DFT results

When Ga2PdIrSr [I-4m2, no. 119] is calculated with DFT-PBEsol, the electron-phonon resistivity at 300 K is 19.7 μΩ-cm.
When MoWTaN3 [R3, no. 146] is calculated with DFT-PBEsol, the electron-phonon resistivity at 300 K is 25.5 μΩ-cm.
In the lab, unstrained AuScGe (P63mc) shows a resistivity of 60 μΩ cm (polycrystal, 300 K). When AuScGe [P6_3mc, no. 186] (under uniaxial strain of +0.5% in the [11-20] direction) is calculated with DFT-PBEsol (remark: doubtful), the electron-phonon resistivity at 300 K is 52.5 μΩ-cm.
We ran DFT-r2SCAN on SrYAu2Zn2 [P-3m1] and found that its electron-phonon resistivity at 300 K is 23.2 μΩ-cm.
We ran DFT-r2SCAN on Ca2AuZn2 [Immm] and found that its electron-phonon resistivity at 300 K is 18.2 μΩ-cm.
We ran DFT-r2SCAN on Ru2GaAl [Fm-3m] (on the lattice of Co2GaAl) and found that its electron-phonon resistivity at 300 K is 5.2 μΩ-cm.
We ran DFT-PBEsol on GaZrSc2 [P4/mmm, no. 123] and found that its electron-phonon resistivity at 300 K is 45.3 μΩ-cm.
As measured, unstrained NiSi (Pnma) has a resistivity of 10.5 μΩ cm (298 K). We ran DFT-r2SCAN on MnP-type NiSi [Pnma, no. 62] (+4.5% (001) biaxial strain) and found that its electron-phonon resistivity at 300 K is 10.9 μΩ-cm.